Calculated properties

Pb2ZnTe3 [I4/mmm, no. 139], 1 GPa by DFT (PBE) -> volume 31 Å³/atom
Sn5Si3 [P1, no. 1], -1.6% biaxial strain parallel to (001) by DFT-LDA -> volume 24 Å³/atom
rock-salt cadmium(II) oxide by PBE+U -> volume 14 Å³/atom [expt.: volume 12.94 Å³/atom (diffraction)]
Li2TaNbO6 [R3, no. 146] by DFT (PBEsol) -> volume 11 Å³/atom